Calculated properties

* Ba4Cu2P3Cl3 (#12): DFT (PBEsol) harmonic average of the effective mass of holes over crystal directions 0.784 m₀
* LiCr2InF8 (I422): PBE+U magnetic moment 0.67 μB/atom
* Ga5AlN6 (#8): SCAN calculated min. direct gap 2.797 eV
* nickel (Ni), at 12 GPa: DFT (PBEsol) DOS within ~0.2 eV of E_F 1.544 states/eV per atom, Fermi-surface average of v_F 3.045 10⁵ m/s, spin polarization P close to the Fermi level -78.99 %, largest atomic spin magnetic moment 0.651 μ_B, Drude plasma energy ħω_p averaged over directions 7.590 eV, orientationally averaged ρλ figure of merit 3.742 10⁻¹⁶ Ω m²; vs lab value: Ni (Fm-3m): product of resistivity and mean free path 18.3 10⁻¹⁶ Ω m² (film, 295 K, by Fuchs' model, Fuchs-Sondheimer fit of resistivity against thickness); Ni (Fm-3m) at ambient pressure: ordered moment 0.6 μB (for Ni, reduced to saturation at 0 K), plasma energy 4.88 eV (Drude fit by eye to infrared optical constants)
* CaCd2P2 (#164): PBE+D3 volume per atom 21.9 A^3/atom; vs lab value: volume 22.28 Å³/atom (diffraction)
* MgMnSSe (Pmm2): PET-OMat-S (machine-learned potential) (remark: not the ground state) formation energy from the elements -0.91 eV per atom
* CdZrO2Br2 (#99), constrained to the PbZrO2Br2 lattice: GLLB-SC (remark: doubtful) harmonic average of the effective mass of holes over crystal directions 1.863 m₀
* BaAg2SnS4 (#23): hybrid DFT (HSE06) calculated min. direct gap 1.639 eV
* rock-salt InP (Fm-3m): DFT (r2SCAN) DOS within ~0.2 eV of E_F 0.498 states/eV per atom, Fermi-surface average of v_F 6.980 10⁵ m/s
* BST 50/50 (BaSrTi2O6) (#107): DFT (PBE) lattice parameter along the a axis 5.605 Å
* fluorite-type CoSi2 (Fm-3m), +2% biaxial strain in the (001) plane, other dimensions held: RPBE (remark: without LO-TO splitting) maximum zone-center phonon frequency (no LO-TO splitting) 315 cm⁻¹
* CoZn (P-6m2), +2.25% biaxial strain in the (0001) plane: revPBE (remark: without LO-TO splitting) maximum zone-center phonon frequency (no LO-TO splitting) 271 cm⁻¹
* WSe2, sheet, on the lattice of WS2: DFT (PBE) average nearest-neighbor distance ⟨d_NN⟩ 2.526 Å, vertical distance between the top and bottom atoms 3.463 Å, average Se-site bond length (3 nearest neighbors) 2.526 Å
* GaBP2 (#115), at 1.5 GPa: MACE-MPA-0 (machine-learned potential) wavenumber of the lowest-lying optical phonon at the Brillouin zone centre (negative if imaginary) 149.9 cm⁻¹
* NaMnFeF6 (#150): PBE+U formation energy from the elements -2.88 eV per atom
* ScTaO2S2 (R-3m): DFT (PBEsol) crystallographic density D_x 6.165 g/cm³, average nearest-neighbor distance ⟨d_NN⟩ 2.220 Å, lattice parameter along the a axis 4.409 Å, c 15.46 Å, average Sc-site bond length (8 nearest neighbors) 2.589 Å
* NaAuBr2 (#166): SCAN (remark: doubtful) harmonic average of the effective mass of holes over crystal directions 1.061 m₀
* TiSSe, isolated sheet, constrained to the ReSSe lattice: revPBE DOS within ~0.2 eV of E_F 0.578 states/eV per atom
* cadmium metastannate (CdSnO3) (#12): DFT (PBEsol) distance from oxygen to the closest atom in its first coordination shell 1.968 Å, largest O–ligand distance in the first coordination shell 2.218 Å
* hafnium orthosilicate (HfSiO4) (#3): DFT (PBEsol) volume per atom 18.6 A^3/atom; vs lab value: HfSiO4 (I41/amd): volume 10.73 Å³/atom (diffraction)
* CaMn2Sb2 (#164): DFT (PBEsol) largest atomic spin magnetic moment 3.538 μ_B; vs lab value: ordered moment 3.46 μB (for Mn, neutron diffraction)
* In2GaAlSb4 (#115): MACE-MPA-0 (machine-learned potential) wavenumber of the lowest-lying optical phonon at the Brillouin zone centre (negative if imaginary) 42.62 cm⁻¹
* Cs2Zn3N2Se (#191): DFT (PBE) formation energy from the elements -0.18 eV per atom
* InGa3N4 (#8), (100) in-plane biaxial strain of +1.5%: PET-OMAD-S+D3(BJ) (machine-learned potential) volume per atom 12.4 A^3/atom